Crystal, Symmetry, System, Functional, Remark, Result, observed
TiCuAl, I4mm, -, PET-OMat-S (machine-learned potential), -, arithmetic mean of the Voigt and Reuss shear moduli 60.35 GPa; Young's modulus E in the Hill approximation 155.5 GPa; single-crystal elastic constant C11 168.0 GPa; single-crystal elastic constant C12 92.21 GPa; single-crystal elastic constant C13 105.4 GPa; single-crystal elastic constant C33 162.1 GPa, -
YSc4N5, R-3m, +1% uniaxial strain along [0001], DFT-PBEsol, -, strain averaged over the two transverse directions -0.187 %, -
tetragonal As3Ga2In, I-4m2, -, MACE-MPA-0+D3(BJ) (machine-learned potential), -, volume per atom 24.8 Å^3/atom, -
monoclinic indium(II) selenide, -, "+2.25% biaxial strain parallel to (010), zero out-of-plane strain", PET-OMAD-S+D3(BJ) (machine-learned potential), without LO-TO splitting, highest phonon wavenumber at q = 0 (without LO–TO splitting) 203 cm^-1, "unstrained InSe (γ (3R), R3m): highest zone-centre phonon = 225 cm⁻¹ (single crystal, A1 nonpolar mode, Raman scattering)"
monoclinic N2O8Zn3, P2_1/c, -, DFT-PBEsol, without LO-TO splitting, highest phonon wavenumber at q = 0 (without LO–TO splitting) 996 cm^-1, -
fluorite TiO2, Fm-3m, -, vdW-DF-cx, -, volume per atom 9.2 Å^3/atom, TiO2 (P42/mnm): volume = 10.41 Å³/atom (diffraction)
BaSrZr2O6, Amm2, +1.5% biaxial strain in the (100) plane, MACE-MPA-0 (machine-learned potential), -, volume per atom 15.5 Å^3/atom, -
monoclinic B2N3Sc, C2/m, same cell size and shape as AlB2N3, HSEsol, -, calculated VBM–CBM gap 2.46 eV, -
V10Ge3Si3, P-62m, -, DFT (r2SCAN), -, electronic DOS in a window of about ±0.4 eV centered on the Fermi energy 0.731 states/eV per atom, -
monoclinic Al2GeO7Si, Cm, (001) plane strained biaxially by +1%, SevenNet-0 (machine-learned potential), -, volume per atom 10.9 Å^3/atom, -
hexagonal aluminium diboride, P6/mmm, same cell size and shape as MgB2, DFT-PBE, -, B0 115 GPa, unstrained AlB2 (P6/mmm): bulk modulus = 170 GPa
tetragonal HgMn2Te3, I-4m2, without spin polarization, DFT (r2SCAN), -, electronic DOS in a window of about ±0.4 eV centered on the Fermi energy 1.071 states/eV per atom; energy referenced to the solution from a ferromagnetic initial guess 2713 meV per Mn atom, -
trigonal Bi2Ca2Se5, P-3m1, -, DFT (LDA), -, hole effective mass (harmonic mean over directions) 0.243 m_0, -
rhombohedral magnesium germanium nitride, R3m, -, hybrid DFT (HSE06), -, calculated VBM–CBM gap 1.44 eV, "MgGeN2 (Pna21): band gap = 4.28 eV (film, optical transmittance)"
monoclinic Mo2TaW5, Pm, -, DFT (r2SCAN), doubtful: it includes the strain energy of another functional's geometry, heat of formation -0.04 eV atom⁻¹, -
cubic Cr2NiSe4, Fd-3m, uniaxial strain ε = -1.5% along [001], DFT-PBE, doubtful, "electronic DOS in a window of about ±0.4 eV centered on the Fermi energy 0.547 states/eV per atom; spin polarization near EF 56.31 %; maximum spin magnetic moment on a single atom 2.775 Bohr magnetons; strain energy per atom 0.719 meV/atom; σ (uniaxial, tension positive) -0.792 GPa", -
NiAl3, I4/mmm, -, MACE-MPA-0 (machine-learned potential), -, lowest optical phonon frequency at Γ (imaginary shown as negative) 132.3 cm^-1, -
triclinic NbO5Ta, P1, -, HSE06@PBE, -, calculated smallest valence-to-conduction band gap at the same k-point 4.779 eV, -
hexagonal ordered InSe0.5S0.5, P-6m2, -, PBE+D3(BJ), -, lowest optical phonon frequency at Γ (imaginary shown as negative) 19.47 cm^-1, -
orthorhombic barium titanium oxide, -, (001) plane strained biaxially by +1.5%, hybrid DFT (HSE06), -, calculated VBM–CBM gap 3.88 eV, unstrained BaTiO3 (P4mm): band gap = 3.2 eV
RbYOSe, Pmm2, -, DFT-PBE, -, conduction-band effective mass 0.39 m_0, -
monoclinic ordered PtRuGe0.5Si1.5, Pm, (001) plane strained biaxially by -1.5%, PET-OMAD-S (machine-learned potential), -, strain energy per atom 6.598 meV/atom; mean in-plane stress σ∥ (positive = tensile) -5.017 GPa, -
rhombohedral tungsten monocarbide, R3m, "-3.6% biaxial strain parallel to (0001), zero out-of-plane strain", rev-vdW-DF2, -, calculated VBM–CBM gap 0.00 eV, "unstrained WC (P-6m2): band gap = 0 eV (a metal, no gap)"
orthorhombic InKSTe, Pmm2, -, PET-OMAD-S (machine-learned potential), -, lowest optical phonon frequency at Γ (imaginary shown as negative) 13.26 cm^-1, -
hexagonal NbSe2Te2Y, P-6m2, at 2 GPa, r2SCAN+D3(BJ), -, relative volume change -4.576 %, -
orthorhombic ordered Ge0.5Si0.5O2, Cmmm, same cell size and shape as SnSiO4, HSE03, -, calculated smallest valence-to-conduction band gap at the same k-point 2.682 eV, -
cubic Li4Pt, Im-3m, -, DFT-PBEsol, -, volume per atom 19.2 Å^3/atom, -
rhombohedral HfS8Sn3, R-3m, -, DFT (r2SCAN), doubtful: it includes the strain energy of another functional's geometry, heat of formation -0.79 eV atom⁻¹, -
wurtzite AlSb, P63mc, +1.2% biaxial strain in the (0001) plane, DFT-PBE, -, εzz (z normal to the (0001) plane) -0.514 %, -
BaCaSn2O6, P4/mmm, -, DFT-PBE, -, conduction-band effective mass 0.13 m_0, -
monoclinic InNi2Sb, P2_1, at 8 GPa, DFT-PBE, -, volume per atom 15.7 Å^3/atom, -
rhombohedral molybdenum(IV) sulfide, -, uniaxial strain ε = +1.6% along [11-20], DFT (LDA), doubtful, conduction-band effective mass 0.63 m_0, "MoS2 (P63/mmc): electron mass = 0.85 m_e (approximate, electron-doped surface layer, density of order 1e13 cm-2, ARPES)"